DFT results

Q: What does r²SCAN give for zirconium tantalum carbide (ZrTa2C2) in Immm?
A: The unit-cell edge length a is 3.236 Å, the b-axis lattice constant is 4.338 Å, the cell parameter along the c axis is 9.935 Å, the crystal density is 11.36 g/cm³ and the ⟨d_NN⟩ is 2.206 Å.

Q: What does r²SCAN give for scandium gallium aluminum nitride (ScGa2AlN4) in P-4m2?
A: The unit-cell edge length a is 3.230 Å, the cell parameter along the c axis is 9.125 Å, the crystal density is 4.663 g/cm³, the ⟨d_NN⟩ is 1.958 Å, the shortest N–X distance (X in the first shell) is 1.906 Å and the maximum distance from N to its first-shell neighbors is 2.072 Å.

Q: What does r²SCAN give for PtIn2 in Fm-3m?
A: The unit-cell edge length a is 6.406 Å, the crystal density is 10.73 g/cm³, the ⟨d_NN⟩ is 2.774 Å, the shortest In–X distance (X in the first shell) is 2.774 Å and the maximum distance from In to its first-shell neighbors is 2.774 Å.
Measurements on it find a = 6.35 Å (C1 (fluorite or antifluorite type)) and a density of 10.94 g/cm³ (damiaoite).

Task: estimate the r²SCAN result for moganite (SiO2) in C2/c (+1.5% biaxial strain in the (010) plane).
Answer: unit-cell edge length a 14.00 Å, b-axis lattice constant 4.874 Å, cell parameter along the c axis 8.842 Å, crystal density 2.548 g/cm³, ⟨d_NN⟩ 1.613 Å and shortest O–X distance (X in the first shell) 1.612 Å
Experiment gives unstrained SiO2 (hexagonal quartz-like) a density of 2.65 g/cm³.

Task: estimate the PBEsol result for intermetallic WPt2Cu in P4/mmm.
Answer: unit-cell edge length a 2.765 Å, cell parameter along the c axis 7.416 Å, crystal density 18.67 g/cm³ and ⟨d_NN⟩ 2.678 Å

Task: estimate the r²SCAN result for K2HfF4BrCl in Cm (under 3 GPa).
Answer: unit-cell edge length a 11.79 Å, b-axis lattice constant 6.013 Å, cell parameter along the c axis 4.845 Å, crystal density 4.343 g/cm³, ⟨d_NN⟩ 2.260 Å and shortest K–X distance (X in the first shell) 2.661 Å

Q: What does PBEsol give for sodium yttrium silver iodide (Na2YAgI6) in R3?
A: The unit-cell edge length a is 7.777 Å, the cell parameter along the c axis is 21.59 Å, the crystal density is 4.423 g/cm³, the ⟨d_NN⟩ is 2.890 Å and the mean nearest-neighbour distance of I is 2.834 Å.

Task: estimate the r²SCAN+D3(BJ) result for tin zinc selenide (SnZnSe2) in R3m (under 4 GPa).
Answer: unit-cell edge length a 3.870 Å, cell parameter along the c axis 22.60 Å, crystal density 5.814 g/cm³, ⟨d_NN⟩ 2.505 Å, shortest Zn–X distance (X in the first shell) 2.350 Å and maximum distance from Zn to its first-shell neighbors 2.350 Å

Task: estimate the HSE06+D3 result for AgHS in Aem2 (-1.5% equibiaxial strain in (100)).
Answer: unit-cell edge length a 4.835 Å, b-axis lattice constant 7.459 Å, cell parameter along the c axis 6.323 Å, crystal density 4.105 g/cm³, ⟨d_NN⟩ 1.689 Å and shortest Ag–X distance (X in the first shell) 2.367 Å

Task: estimate the r²SCAN result for barium strontium niobium oxide (BaSrNb2O6) in Fm-3m (under 2.5 GPa).
Answer: unit-cell edge length a 8.104 Å, crystal density 6.325 g/cm³, ⟨d_NN⟩ 2.194 Å, shortest Ba–X distance (X in the first shell) 2.865 Å, maximum distance from Ba to its first-shell neighbors 2.865 Å and volume change -1.284 %

Q: What does r²SCAN give for Au2AgIn2Sn in P-4m2?
A: The unit-cell edge length a is 4.643 Å, the cell parameter along the c axis is 6.439 Å, the crystal density is 10.17 g/cm³, the ⟨d_NN⟩ is 2.824 Å, the shortest Sn–X distance (X in the first shell) is 2.820 Å and the maximum distance from Sn to its first-shell neighbors is 2.820 Å.

Q: What does r²SCAN give for intermetallic Au3Zn2Al in Cmmm (under 2.5 GPa)?
A: The unit-cell edge length a is 4.466 Å, the b-axis lattice constant is 13.41 Å, the cell parameter along the c axis is 3.098 Å, the crystal density is 13.40 g/cm³, the ⟨d_NN⟩ is 2.697 Å and the shortest Au–X distance (X in the first shell) is 2.675 Å.

Q: What does r²SCAN give for scandium lanthanum bismuth oxide (Sc4La3BiO12) in P1 (+1% equibiaxial strain in (001))?
A: The unit-cell edge length a is 5.801 Å, the b-axis lattice constant is 5.805 Å, the cell parameter along the c axis is 9.909 Å, the crystal density is 6.078 g/cm³, the ⟨d_NN⟩ is 2.139 Å and the shortest O–X distance (X in the first shell) is 2.028 Å.

Q: What does HSE06 give for Fr2PbCl4 in I4/mmm?
A: The unit-cell edge length a is 5.702 Å, the cell parameter along the c axis is 17.78 Å, the crystal density is 4.568 g/cm³ and the ⟨d_NN⟩ is 3.041 Å.

Q: What does r²SCAN+D3(BJ) give for zirconium titanium telluride (ZrTi3Te8) in R-3m (ε_[1-100] = -0.5%, uniaxial)?
A: The unit-cell edge length a is 7.603 Å, the cell parameter along the c axis is 20.73 Å, the crystal density is 6.010 g/cm³, the ⟨d_NN⟩ is 2.784 Å, the shortest Te–X distance (X in the first shell) is 2.771 Å and the maximum distance from Te to its first-shell neighbors is 2.864 Å.

Q: What does HSE06 give for Cu4SnSiS6 in Cm (-2.4% biaxial strain in the (001) plane)?
A: The unit-cell edge length a is 6.378 Å, the b-axis lattice constant is 11.01 Å, the cell parameter along the c axis is 6.321 Å, the crystal density is 4.439 g/cm³, the ⟨d_NN⟩ is 2.224 Å and the shortest Sn–X distance (X in the first shell) is 2.343 Å.

Task: estimate the HSE06 result for Mg2TeO5 in Cmcm.
Answer: unit-cell edge length a 3.856 Å, b-axis lattice constant 10.18 Å, cell parameter along the c axis 9.898 Å, crystal density 4.382 g/cm³, ⟨d_NN⟩ 1.920 Å and average bond length from Te to its 6 closest atoms 1.918 Å

Task: estimate the HSE06 result for Cu2InGaS4 in I-4.
Answer: unit-cell edge length a 5.455 Å, cell parameter along the c axis 10.87 Å, crystal density 4.515 g/cm³, ⟨d_NN⟩ 2.330 Å, shortest In–X distance (X in the first shell) 2.471 Å and maximum distance from In to its first-shell neighbors 2.471 Å

Q: What does r²SCAN give for cesium strontium thallium chloride (CsSrTlCl6) in P312?
A: The unit-cell edge length a is 7.238 Å, the cell parameter along the c axis is 7.562 Å, the crystal density is 3.086 g/cm³ and the ⟨d_NN⟩ is 2.748 Å.

Task: estimate the r²SCAN result for magnesium lead sulfide (Mg2PbS3) in P-3m1.
Answer: unit-cell edge length a 3.827 Å, cell parameter along the c axis 9.660 Å, crystal density 4.770 g/cm³ and ⟨d_NN⟩ 2.682 Å

Task: estimate the r²SCAN result for SnCd3SSe3 in R3m (under 1.5 GPa).
Answer: unit-cell edge length a 4.011 Å, cell parameter along the c axis 39.28 Å, crystal density 6.598 g/cm³, ⟨d_NN⟩ 2.811 Å, shortest S–X distance (X in the first shell) 2.748 Å and maximum distance from S to its first-shell neighbors 2.767 Å

Task: estimate the r²SCAN result for osbornite (TiN).
Answer: unit-cell edge length a 4.233 Å, crystal density 5.419 g/cm³, ⟨d_NN⟩ 2.116 Å and average bond length from Ti to its 6 closest atoms 2.116 Å
In experiments on it, a = 4.24 Å (rock salt, 300 K) and the density is 5.39 g/cm³ (cubic, 298 K, from lattice constants).

Q: What does r²SCAN give for intermetallic TiAuZnGa in Pmmm?
A: The unit-cell edge length a is 3.893 Å, the b-axis lattice constant is 3.910 Å, the cell parameter along the c axis is 4.106 Å, the crystal density is 10.09 g/cm³ and the ⟨d_NN⟩ is 2.759 Å.

Task: estimate the r²SCAN result for tin tantalum niobium oxide (Sn2TaNbO7) in Cm (ε_[001] = +1%, uniaxial).
Answer: unit-cell edge length a 8.082 Å, b-axis lattice constant 6.997 Å, cell parameter along the c axis 5.534 Å, crystal density 6.629 g/cm³, ⟨d_NN⟩ 1.936 Å and shortest Sn–X distance (X in the first shell) 2.171 Å

Q: What does HSE06 give for Ga2GeSe in I-42d (under 8 GPa)?
A: The unit-cell edge length a is 5.547 Å, the cell parameter along the c axis is 11.22 Å, the crystal density is 5.601 g/cm³, the ⟨d_NN⟩ is 2.384 Å, the shortest Se–X distance (X in the first shell) is 2.469 Å and the maximum distance from Se to its first-shell neighbors is 2.469 Å.

Task: estimate the r²SCAN+D3(BJ) result for F in I4/m (under 1 GPa) (remark: doubtful).
Answer: unit-cell edge length a 8.783 Å, cell parameter along the c axis 2.908 Å, crystal density 2.251 g/cm³, ⟨d_NN⟩ 1.400 Å, shortest F–X distance (X in the first shell) 1.400 Å and maximum distance from F to its first-shell neighbors 1.400 Å
Measurements on F2 (solid) at ambient pressure find a density of 1.9 g/cm³.

Task: estimate the r²SCAN result for copper zirconium phosphide (Cu2ZrP2) in P-3m1.
Answer: unit-cell edge length a 3.800 Å, cell parameter along the c axis 6.158 Å, crystal density 6.043 g/cm³, ⟨d_NN⟩ 2.373 Å, shortest P–X distance (X in the first shell) 2.295 Å and maximum distance from P to its first-shell neighbors 2.687 Å

Task: estimate the r²SCAN result for Ga3Al2Sb5 in C2.
Answer: unit-cell edge length a 13.76 Å, b-axis lattice constant 6.152 Å, cell parameter along the c axis 9.726 Å, crystal density 4.976 g/cm³, ⟨d_NN⟩ 2.660 Å and interaxial angle β in the conventional cell 135.0 deg

Q: What does r²SCAN give for cesium rubidium lanthanum oxide (CsRbLa2O4) in P-6m2?
A: The unit-cell edge length a is 3.751 Å, the cell parameter along the c axis is 13.43 Å, the crystal density is 5.685 g/cm³ and the ⟨d_NN⟩ is 2.619 Å.

Task: estimate the r²SCAN result for CsK2AsO4 in I-42m (at 10 GPa).
Answer: unit-cell edge length a 6.142 Å, cell parameter along the c axis 7.107 Å, crystal density 4.336 g/cm³, ⟨d_NN⟩ 2.041 Å and volume change -16.77 %

Q: What does r²SCAN give for yttrium gallium selenide (Y3GaSe2) in C2/m?
A: The unit-cell edge length a is 7.069 Å, the b-axis lattice constant is 12.66 Å, the cell parameter along the c axis is 4.014 Å, the crystal density is 5.549 g/cm³, the ⟨d_NN⟩ is 2.897 Å and the average bond length from Ga to its 6 closest atoms is 2.892 Å.

Q: What does r²SCAN give for indium gallium aluminum antimonide (In2GaAlSb4) in P-4m2?
A: The unit-cell edge length a is 4.499 Å, the cell parameter along the c axis is 12.69 Å, the crystal density is 5.261 g/cm³ and the ⟨d_NN⟩ is 2.722 Å.